| Crystal | Symmetry | Theory | Atomic volume [Å^3/atom] | measured |
|---|---|---|---|---|
| ordered TlBr<sub>0.5</sub>I<sub>0.5</sub> | P4/mmm | PBE | 42.1 | - |
| fluorite-type MgF<sub>2</sub> | - | RPBE | 10.8 | MgF2 (P42/mnm): volume 10.73 Å³/atom (diffraction) |
| beta′-MgAg | - | PET-MAD-S 1.6 (machine-learned potential) | 18.0 | volume 18.16 Å³/atom (diffraction) |
| Ni3Al | Fm-3m | MACE-MPA-0 (machine-learned potential) | 11.3 | - |